First-principles data

When Ge1 Mg4 O5 in I4/mmm, no. 139 (at 5 GPa) is calculated with PBEsol, the mean atomic volume is 10 Å³/atom.
We ran PBEsol on Ga4AlN2As3 in R3m (at 10 GPa) and found that its mean atomic volume is 16 Å³/atom.
When C2 Ga1 Ge1 Hf4 in P-6m2, no. 187 is calculated with MACE-MPA-0 (machine-learned potential), the mean atomic volume is 16 Å³/atom.
We ran PBEsol on La2 Pd3 Sb4 Zn1 in P-4m2, no. 115 and found that its mean atomic volume is 22 Å³/atom.
When krypton in P63/mmc, no. 194 is calculated with r2SCAN+rVV10, the mean atomic volume is 43 Å³/atom.
We ran r2SCAN on Cu1 S2 Y1 in C2/m, no. 12 and found that its mean atomic volume is 21 Å³/atom. In the lab, Cu1 S2 Y1 (Pnma) shows a volume of 21.06 Å³/atom (diffraction).
When ordered Cd2Sn0.5Si0.5O4 in P3m1, no. 156 is calculated with SevenNet-l3i5+D3(BJ) (machine-learned potential), the mean atomic volume is 14 Å³/atom.
When Ge3SiC4 in P-6m2 (-2% uniaxial strain along [11-20]) is calculated with r2SCAN+rVV10, the mean atomic volume is 15 Å³/atom.
We ran rigid-ion Morse (force field) on Ba1 Cu2 O2 in I41/amd, no. 141 (biaxially strained by -3% in the (110) plane) (remark: doubtful: it relaxed to a cell whose proportions differ from the given one's by over 8%) and found that its mean atomic volume is 16 Å³/atom. Experimentally, unstrained Ba1 Cu2 O2 (I41/amd) has a volume of 16.48 Å³/atom (diffraction).
When Mn1 Ni1 Pt1 Rh1 in Pmmm, no. 47 is calculated with PBEsol, the mean atomic volume is 13 Å³/atom.
When Al4 Co1 Ir1 Rh1 in Amm2, no. 38 is calculated with PBEsol, the mean atomic volume is 14 Å³/atom.
When F1 Ge1 H5 Rb2 in I4mm, no. 107 is calculated with HSE06, the mean atomic volume is 16 Å³/atom.